Simulation summary

When the (100) PbSc3 surface [#139] (4.3 Å film) is calculated with BLYP, the vacuum work function is 2.1 eV. When the (100) Sn5Li2 surface [#127] (15.3 Å film) is calculated with PBE+D3(BJ), the vacuum work function is 3.8 eV. When the (100) Pt2GeSi surface [#31] (3.6 Å film) is calculated with DFT-PBE, the vacuum work function is 4.9 eV. We ran DFT (LDA) on a (10-10) film of PtCrSb2 (about 7 Å thick, with As for the outermost Sb) and found that its vacuum work function is 5.0 eV. When the (110) FeNbSb half-Heusler surface (10.5 Å film) is calculated with DFT-r2SCAN (remark: doubtful), the vacuum work function is 4.1 eV. We ran DFT (LDA) on a (0001) film of AuAg3 (about 10 Å thick, with Cu for the outermost Ag) and found that its vacuum work function is 5.0 eV. We ran DFT-PBE on the (11-20) RhRu surface [#166] (6.7 Å film) and found that its vacuum work function is 4.4 eV. We ran DFT-PBE on the (100) surface of TaAsP [C2/m] (11.9 Å film) and found that its vacuum work function is 4.8 eV. We ran DFT-PBE on the (100) SnNi2Sc2 surface [#127] (10.7 Å film) and found that its vacuum work function is 3.3 eV. We ran DFT-PBE on vanadium at the tantalum position in a sheet of WTaS4 (1 in 6) and found that its vacuum work function is 5.8 eV. When a (111) surface slab of Al3Ce (about 10 Å thick, with Mg for the outermost Ce) is calculated with DFT (LDA), the vacuum work function is 4.2 eV. When a (100) surface slab of NbSiAs (about 10 Å thick, with Sn for the outermost As) is calculated with DFT-PBEsol, the vacuum work function is 4.5 eV. We ran DFT (LDA) on the (110) PtCu surface [#123] (9.8 Å film) and found that its vacuum work function is 5.6 eV. We ran DFT-r2SCAN on the (110) Ag2Sr surface [#74] (8.0 Å film) and found that its vacuum work function is 3.2 eV. When a (001) surface slab of VSi2 (about 10 Å thick) is calculated with RPBE, the vacuum work function is 4.0 eV. When the (001) surface of tetragonal WSi2 [I4/mmm] (11.7 Å film) is calculated with DFT-PBEsol, the vacuum work function is 4.5 eV. In experiments on WSi2 (I4/mmm), the work function is 4.62 eV. We ran revPBE+D3(BJ) on the (10-10) surface of In [P63/mmc] (14.5 Å film) and found that its vacuum work function is 3.8 eV. When In (tetragonal, In type, I4/mmm) is measured, the work function is 4.08 eV. We ran DFT-PBEsol on the (11-20) NbZrCN surface [#160] (4.8 Å film) and found that its vacuum work function is 3.6 eV. We ran WC on the (010) Zr2HfCN2 surface [#71] (6.9 Å film) and found that its vacuum work function is 2.5 eV. When the (110) ZnAgMg2 surface [#225] (9.4 Å film) is calculated with DFT-PBE, the vacuum work function is 4.0 eV. When the (001) pyrite IrTe2 surface (6.5 Å film) is calculated with DFT-PBE, the vacuum work function is 4.6 eV. In the lab, IrTe2 (P-3m1) shows a work function of 5.3 eV (single crystal, (001) face, 298 K, photoemission secondary-electron edge). When the (100) Ni2CaAs2 surface [#139] (8.2 Å film) is calculated with PW91, the vacuum work function is 4.1 eV. When a two-dimensional crystal of TiZrSe4 is calculated with DFT (LDA), the vacuum work function is 5.6 eV. When the (110) Pd2BC2 surface [#139] (4.1 Å film) is calculated with DFT-PBE, the vacuum work function is 4.9 eV. When the (010) Si4C3Ge surface [#8] (4.8 Å film) is calculated with revPBE, the vacuum work function is 4.8 eV. We ran DFT-PBE on the (110) δ-TiN surface (5.9 Å film) and found that its vacuum work function is 3.3 eV. In experiments on TiN (Fm-3m), the work function is 3.74 eV. When the (001) Pt2Mo-type Ni2V surface (11.3 Å film) is calculated with DFT-PBEsol, the vacuum work function is 5.0 eV. When the (11-20) Si2CGe surface [#156] (5.1 Å film) is calculated with DFT-PBE, the vacuum work function is 5.1 eV. We ran DFT-PBEsol on the (010) surface of CdZn3S4 [Amm2] (4.7 Å film) and found that its vacuum work function is 5.3 eV. We ran DFT (LDA) on a two-dimensional crystal of VZrAs2Cl2 [#6] (1 layer) (remark: doubtful) and found that its vacuum work function is 5.2 eV. When the (010) surface of Hf3Zr3SiC2N3 [Cm] (15.0 Å film) is calculated with DFT-PBEsol, the vacuum work function is 3.0 eV. We ran DFT (LDA) on the (001) surface of W2MoSi6 [C222] (6.6 Å film) and found that its vacuum work function is 4.5 eV.